{"compound": "AgGeNO", "space_group": "Pmc21", "method": "r²SCAN", "volume [Å³/atom]": 14.9}
{"compound": "TaNbAsBi", "space_group": "Pc, monoclinic", "method": "PET-OMAD-S (machine-learned potential)", "lowest optical phonon at the zone centre (negative if imaginary) [cm⁻¹]": 59.17}
{"compound": "Ca2Zn2Sb2O", "space_group": "P63/mmc, hexagonal", "method": "HSE", "calculated band gap [eV]": 1.07}
{"compound": "LaCoGe", "space_group": "P4/nmm", "method": "r²SCAN", "net moment [μB/atom]": 0.47}
{"compound": "NaRhSSe", "space_group": "R3m, rhombohedral", "method": "r²SCAN", "hole mass (harmonic mean over directions) [m_e]": 1.524}
{"compound": "MgGa2O3Se", "space_group": "P1, triclinic", "method": "GGA-PBEsol", "lowest optical phonon at the zone centre (negative if imaginary) [cm⁻¹]": 120.9, "mean electronic relative permittivity": 4.400, "long-wavelength refractive index (mean over directions)": 2.098}
{"compound": "MgGa2HfO6", "space_group": "R3, rhombohedral", "method": "GGA-PBEsol", "volume [Å³/atom]": 10.5}
{"compound": "BaCu2In", "space_group": "R-3m", "method": "r2SCAN+rVV10", "density of states within about 0.2 eV of the Fermi level [states/eV per atom]": 0.524, "mean Fermi velocity [10⁵ m/s]": 5.646}
{"compound": "MgPb2Se3", "space_group": "P-3m1, trigonal", "system": "-1.2% (0001) biaxial strain", "method": "B3LYP", "calculated smallest direct gap [eV]": 1.589}
{"compound": "YPb2BiO6", "space_group": "C2/m, monoclinic", "method": "r2SCAN+rVV10", "volume [Å³/atom]": 15.0}
{"compound": "Hf3NbC2N2", "space_group": "Cmmm", "method": "PET-OMat-S (machine-learned potential)", "volume [Å³/atom]": 11.9}
{"compound": "CuPt-ordered In0.5Ga0.5As", "space_group": "R3m, rhombohedral", "method": "r²SCAN", "remark": "doubtful: the gap is so narrow that the bands may be crossed or inverted", "calculated band gap [eV]": 0.11, "lab value": "In0.5Ga0.5As (alloy): band gap = 0.8 eV (polycrystal, 100 K, direct, n = 5e16 to 2.5e18 cm-3, photoconductivity)"}
{"compound": "MgZn3TeS2Se", "space_group": "Amm2, orthorhombic", "method": "HSE", "energy of formation [eV/atom]": -0.92}
{"compound": "InGa3S4Te2", "space_group": "Cm, monoclinic", "method": "LDA", "remark": "doubtful: it includes the strain energy of another functional's geometry", "energy of formation [eV/atom]": -0.57}
{"compound": "CuAlSTe", "space_group": "I212121, orthorhombic", "method": "GGA-PBEsol", "hole mass (harmonic mean over directions) [m_e]": 0.321, "shear modulus (Hill average) [GPa]": 28.78, "Young's modulus (Hill average) [GPa]": 75.98, "Poisson's ratio (Hill average)": 0.320, "longitudinal speed of sound in a polycrystal [km/s]": 4.814, "transverse speed of sound in a polycrystal [km/s]": 2.476}
{"compound": "YSn", "space_group": "Cmcm, orthorhombic", "method": "HSE", "volume [Å³/atom]": 27.4}
{"compound": "SbAlO3", "space_group": "R3m, rhombohedral", "method": "r2SCAN+D3(BJ)", "volume [Å³/atom]": 11.2}
{"compound": "Pd5In", "space_group": "R32, rhombohedral", "method": "SCAN+rVV10", "energy of formation [eV/atom]": -0.31}
{"compound": "AlO", "space_group": "Imm2, orthorhombic", "system": "using the GaO cell parameters", "method": "PET-OMAD-S (machine-learned potential)", "remark": "without LO-TO splitting", "top optical phonon [cm-1]": 638}
{"compound": "LaYSeP", "space_group": "R3m, rhombohedral", "method": "r²SCAN", "resistivity times mean free path, ρλ (in the basal plane) [10⁻¹⁶ Ω m²]": 17.81}
{"compound": "PdPtNi2GeSi", "space_group": "P4mm", "system": "-1.6% uniaxial strain along [110]", "method": "GGA-PBEsol", "volume [Å³/atom]": 12.8}
{"compound": "Y2O3", "space_group": "Pbcn", "system": "at 10 GPa", "method": "SevenNet-l3i5 (machine-learned potential)", "volume [Å³/atom]": 13.6, "lab value": "Y2O3 (Ia-3) at ambient pressure: volume = 14.87 Å³/atom (diffraction)"}
{"compound": "CaAuAl6", "space_group": "P4/mmm, tetragonal", "method": "r²SCAN", "phonon-limited resistivity at 300 K [μΩ cm]": 11.3}
{"compound": "K4GaI5", "space_group": "I4, tetragonal", "system": "using the Rb4GaI5 cell parameters", "method": "r²SCAN", "lowest optical phonon at the zone centre (negative if imaginary) [cm⁻¹]": 11.47, "mean electronic relative permittivity": 2.970, "long-wavelength refractive index (mean over directions)": 1.723, "birefringence (extraordinary less ordinary index)": -0.014}
{"compound": "YCuInAl4", "space_group": "P4/mmm, tetragonal", "method": "GGA-PBEsol", "elastic constant C33 [GPa]": 132.7, "elastic constant C44 [GPa]": 15.41, "Poisson's ratio (Hill average)": 0.333, "longitudinal speed of sound in a polycrystal [km/s]": 5.026, "transverse speed of sound in a polycrystal [km/s]": 2.516, "elastic Debye temperature [K]": 317.5}
{"compound": "Ba3Hf2O7", "space_group": "I4/mmm", "system": "+0.75% biaxial strain in the (100) plane", "method": "optB86b-vdW", "calculated smallest direct gap [eV]": 3.764}
{"compound": "Y2H2TeSe3", "space_group": "Pm, monoclinic", "method": "HSE06+D3", "volume [Å³/atom]": 26.1}
{"compound": "Lu2TaNbSe8", "space_group": "C2, monoclinic", "method": "r²SCAN", "energy of formation [eV/atom]": -1.23}
{"compound": "Nb", "space_group": "Fd-3m", "method": "OFR2", "density of states within about 0.2 eV of the Fermi level [states/eV per atom]": 1.007, "energy relative to the bcc structure [meV/atom]": 159.9}
{"compound": "AgAl4", "space_group": "R-3m", "method": "LDA", "density of states within about 0.2 eV of the Fermi level [states/eV per atom]": 0.309}
{"compound": "BaSi4O9", "space_group": "C2, monoclinic", "method": "GGA-PBEsol", "remark": "doubtful", "hole mass (harmonic mean over directions) [m_e]": 2.084}
{"compound": "La4Ti3O12", "space_group": "R-3, rhombohedral", "system": "+2.4% biaxial strain in (11-20), no Poisson relaxation", "method": "r²SCAN", "remark": "without LO-TO splitting", "top optical phonon [cm-1]": 715}